DFT results

Li2MgNb2O7 in I4/mmm / LDA / electron effective mass 0.41 m_e
tetragonal AlGaCu2Te4 in I-4 / WC (remark: doubtful: it includes the strain energy of another functional's geometry) / E_form -0.28 eV atom⁻¹
trigonal ZnCd2MgS4 in P3m1 / PET-OMAD-S (machine-learned potential) / G_Hill 19.43 GPa / Young's modulus (Voigt–Reuss–Hill average) 52.72 GPa / C11 86.65 GPa / C12 49.29 GPa / C13 43.30 GPa / C33 107.9 GPa
hexagonal ScBN2 in P-6m2, fixed AlBN2 cell / rev-vdW-DF2 (remark: doubtful) / average DOS within approximately ±0.2 eV of the Fermi level 0.107 states/eV per atom
ilmenite-type ZnSnO3 in R-3 / GGA-PBE / E_form -1.38 eV atom⁻¹
tetragonal Ga2Nb in I4/mmm, P = 9 GPa / PET-OMat-S (machine-learned potential) / volume per atom 15.7 Å3/atom
willemite-II silicon nitride in I-43d, (110) in-plane biaxial strain of -3% / GGA-PBEsol (remark: without LO-TO splitting) / ω_max(Γ) 992 cm^-1; vs observed: unstrained Si3N4 (P63/m): highest zone-centre phonon 1047 cm⁻¹ (Raman)
V2NbMo2C5 in I4/mmm / PET-MAD-S 1.6 (machine-learned potential) / bulk modulus B0 261 GPa
orthorhombic NiCoFe2B2 in Pma2, (001) in-plane biaxial strain of +1.5% / GGA-PBEsol / total magnetic moment per atom 0.77 μB per atom
monoclinic Ti3NbO8 in C2/m, (001) in-plane biaxial strain of +0.75% / GGA-PBE / volume per atom 11.1 Å3/atom
cubic PZT 50/50 in Fm-3m, P = 5 GPa / r²SCAN / unit-cell edge length a 8.023 Å / density ρ 8.353 g/cm3 / average nearest-neighbor distance ⟨dNN⟩ 2.135 Å / shortest Pb nearest-neighbour distance 2.837 Å / largest Pb–ligand distance in the first coordination shell 2.837 Å / ΔV/V -2.572 %
GaIn3Se3S, 2D sheet / HSE06@PBE / calculated E_gap 2.62 eV
rhombohedral NbHfCN in R3m, fixed TiNbCN cell / GGA-PBE / average nearest-neighbor distance ⟨dNN⟩ 2.178 Å / Hf-site bond length averaged over the 6 nearest neighbours 2.198 Å
trigonal Zn3SSeTe in P3m1 / GGA-PBE / E_form -0.62 eV atom⁻¹
edgarbaileyite (Hg6Si2O7), +1.6% axial strain along [100] at fixed cross-section / LDA / electron effective mass 1.99 m_e
cubic perovskite PTO / LDA / bulk modulus B0 205 GPa; vs observed: PbTiO3 (tetragonal perovskite, P4mm): bulk modulus 82.4 GPa (Birch-Murnaghan fit, K0' assumed 4.0, X-ray diffraction compression)